Crystal; Symmetry; Case; Method; Theoretical band gap [eV]; experiment
PdBaSe; Cmcm; -; HSE06; 0.89; -
SnHf2O5; P2_1/c; -; HSE06; 3.08; -
MoPb12KS14; R-3; -; HSE06; 1.07; -
Mg6Zr21C26; Fm-3m; -; r²SCAN; 0.00; -
GdNaGe38Te8Se32; P1; -; r²SCAN; 1.06; -
Mg6AsPN2; R32; -; HSE06; 2.34; -
ilmenite-type magnesium metagermanate; R-3; -; r²SCAN+rVV10; 4.88; MgGeO3 (Pbca): optical gap 5.68 eV (polycrystal, 295 K, diffuse reflectance)
HfTi2O6; C2/m; -; HSE06; 4.69; -
V7Nb5O30; Pm; -; DD-r²SCANH with spin-orbit coupling; 3.43; -
Tl2GeO3; Cmce; -; HSE06; 3.02; -
Zr4BN2; Cmcm; -; HSE06; 0.00; -
Zn2Be3GeSi4N10; Pmc21; -; HSE06; 4.91; -
Ga4Re12W13; I-43m; NM calculation; r²SCAN; 0.00; -
GaCsC9Te2; P2/m; -; r²SCAN+rVV10; 0.00; -
K3Mo4O12; R-3; -; HSE06; 2.61; -
Sn4PbBa3O12; P4mm; -; r²SCAN; 1.68; -